{"compound": "ScAg3Zn2", "space_group": "P63/mmc", "system": "(10-10) surface, 7.7 Å film", "method": "PBEsol", "computed band-gap energy [eV]": 0.00}
{"compound": "ZnAlPS", "space_group": "No. 160", "system": "zinc-site boron, 1 in 16", "method": "HSE06", "remark": "doubtful", "ΔE_sub [eV]": 4.12}
{"compound": "Ti2GaN MAX phase", "system": "titanium-site hafnium, 1 in 16", "method": "PBEsol", "ΔE_sub [eV]": 0.45}
{"compound": "Ir2NiO6", "space_group": "No. 136", "system": "(100) facet, 6.6 Å film", "method": "r2SCAN", "net spin moment [μB per atom]": 0.25}
{"compound": "TaTe4", "space_group": "No. 66", "method": "PBEsol", "cell parameter a [angstrom]": 9.202, "lattice constant b [angstrom]": 9.207, "lattice parameter c [angstrom]": 6.779}
{"compound": "ordered In0.25Al0.75P0.75Sb0.25", "space_group": "No. 160", "method": "r2SCAN+D3(BJ)", "remark": "doubtful: it includes the strain energy of another functional's geometry", "formation energy from the elements [eV/atom]": -0.44}
{"compound": "MgCu2SiS2Se2", "space_group": "No. 5", "system": "neutral antisite silicon on the magnesium sublattice, 32-atom cell", "method": "HSE06", "average outward relaxation of the first-neighbor shell around the defect [angstrom]": 0.053, "maximum host-atom displacement Δr_max [angstrom]": 0.292}
{"compound": "Fe2Pt6Ni", "space_group": "Fmmm", "method": "HSE06", "net spin moment [μB per atom]": 1.17}
{"compound": "Mg2La3In", "space_group": "No. 123", "system": "(110) facet, 8.3 Å film", "method": "MS1", "electron work function [eV]": 3.22}
{"compound": "ZrSe2Br2", "space_group": "P-1", "system": "sheet, 2 layers", "method": "SCAN+rVV10", "ionization potential [eV]": 6.07}
{"compound": "Rh2Ga5", "space_group": "No. 2", "system": "neutral gallium monovacancy (12-fold site), 28-atom cell", "method": "mBEEF", "average DOS within approximately ±0.4 eV of the Fermi level [states/eV per atom]": 0.245}
{"compound": "LiIO3", "space_group": "No. 143", "system": "lithium-site lead, 1 in 6", "method": "WC", "remark": "doubtful: it includes the strain energy of another functional's geometry", "ΔE_sub [eV]": 4.07}
{"compound": "Nb2Pd", "space_group": "No. 69", "system": "(100) facet, 3.6 Å film", "method": "HSE06", "computed band-gap energy [eV]": 0.00}
{"compound": "YScInN3", "space_group": "No. 129", "method": "PBEsol", "formation energy from the elements [eV/atom]": -1.19}
{"compound": "MnSb2O6", "space_group": "P-31m", "method": "HSE12s", "net spin moment [μB per atom]": 0.56, "experiment": "saturation moment per atom = 0.5444 μB (powder, in a saturating field, 2.4 K, pulsed-field magnetisation up to 25 T)"}
{"compound": "ordered Hf0.25Zr0.75O2", "space_group": "No. 6", "method": "r2SCANh", "remark": "doubtful: it includes the strain energy of another functional's geometry", "excess enthalpy over a mechanical mixture of Pnma HfO2 and Pnma ZrO2 [meV atom⁻¹]": 0.834}